Computed values

[MACE-MPA-0 (machine-learned potential)] Sr2ScTaO6 (space group C2/c), +1.5% biaxial strain in the (001) plane, other dimensions held (remark: without LO-TO splitting): highest zone-center phonon = 761 cm⁻¹
[PET-MAD-S 1.6 (machine-learned potential)] NaZrAl4 (space group Pm): formation energy = -0.03 eV per atom
[DFT (LDA)] MoGeO4 (space group Cmmm): computed band gap = 0.00 eV
[PET-OMAD-S (machine-learned potential)] alpha-Sn (space group Fd-3m, cubic) (remark: without LO-TO splitting): highest zone-center phonon = 183 cm⁻¹; vs observed: Sn (alpha-Sn, diamond structure, Fd-3m): highest zone-centre phonon = 197 cm⁻¹ (film, Raman spectroscopy)
[WC] Ti2ZrSi3O12 (space group P1, triclinic) (remark: doubtful: it includes the strain energy of another functional's geometry): formation energy = -2.95 eV per atom
[HSE06@PBE] SnZnCdO4 (space group Pmma, orthorhombic), +1.6% (001) biaxial strain: computed band gap = 1.95 eV
[rVV10] In3Ag2 (space group C2/m, monoclinic): computed band gap = 0.00 eV
[DFT-PBE] R-phase FeBiO3, -2.25% (0001) biaxial strain (remark: doubtful): electron effective mass = 6.11 electron masses
[DFT (LDA)] TaNb2CN2 (space group P-6m2): density of states within about 0.2 eV of the Fermi level = 0.394 states/eV per atom
[DFT-PBEsol] Sc2HgS4 (space group I-4, tetragonal), at a pressure of 2 GPa: volume = 23.8 Å³ per atom
[PET-OMAD-S (machine-learned potential)] GaSc4N5 (space group C2/m, monoclinic): formation energy = -1.69 eV per atom
[r2SCAN+rVV10] Al5BN6 (space group R3, rhombohedral): electron effective mass = 0.35 electron masses